Simulation summary

CdZnSSe (space group Pmm2), -0.8% uniaxial strain along [001]; WC; calculated band gap E_g 0.75 eV [measured: Cd0.5Zn0.5S0.5Se0.5 (wurtzite, P63mc): band gap 2.45 eV (film, 300 K, optical transmission)]
Cu3Au-type NbIr3; PBEsol; formation energy from the elements -0.63 eV per atom
Sr2IrO2S2 (space group I4/mmm, No. 139); PBEsol (remark: doubtful); density of states N(E) averaged over approximately E_F ± 0.2 eV 0.562 states/eV per atom
SrVSb2 (space group I4/mmm, No. 139), +1% equibiaxial strain in (110), other strain components zero; PBEsol; net spin moment 0.00 μB/atom
SnGeSi14 (space group P-4m2, No. 115); PBEsol; calculated min. direct gap 0.177 eV
cubic PdSe2; AM05; density of states N(E) averaged over approximately E_F ± 0.4 eV 0.561 states/eV per atom
Ga3InN4 (space group P-43m, No. 215); HSE06@PBE; calculated band gap E_g 2.13 eV [measured: Ga3InN4 (alloy, P63mc): band gap 2.55 eV (film, 105 nm, 295 K, optical transmission)]
CoNiGe (space group P3m1, No. 156); PBEsol; density of states N(E) averaged over approximately E_F ± 0.2 eV 0.780 states/eV per atom; spin polarisation near the Fermi level -10.23 %; largest on-site spin moment 0.159 Bohr magnetons